Crystal	Symmetry	Functional	V/N [Å3/atom]	observed
LaRh$_3$	R-3m	r²SCAN	18	volume 18.06 Å³/atom (diffraction)
BaNd$_2$CoS$_5$	I4/mcm	r²SCAN	23	volume 22.99 Å³/atom (diffraction)
BaTaSe$_3$	P6$_3$/mmc	PBE	27	-
MgZnTe$_2$	I-42d	r2SCAN+rVV10	31	-
cubic CsPbF$_3$	-	r²SCAN	23	volume 22.12 Å³/atom (diffraction)
Pt3B	Cm	r²SCAN	14	-
rocksalt NpN	-	r²SCAN	15	-
GdYAl$_2$O$_6$	Pmn2$_1$	r²SCAN	10	-
KHCO$_2$	Cmcm	r²SCAN	14	-
NiBi3	Pnma	r2SCAN+rVV10	26	-
BaCu	Pnma	r²SCAN	35	-
PbF$_4$	I4/mmm	r²SCAN	15	volume 14.48 Å³/atom (diffraction)
LiSr$_2$Cu$_3$Se$_4$	Pm	r2SCAN+rVV10	21	-
K3ScV2O8	P-3m1	r²SCAN	15	volume 15.36 Å³/atom (293 K, diffraction)
Rb$_2$Si$_3$B$_2$O$_{10}$	Fdd2	r²SCAN	13	-
Rb2PdBr4	I4/mmm	r2SCAN+rVV10	36	-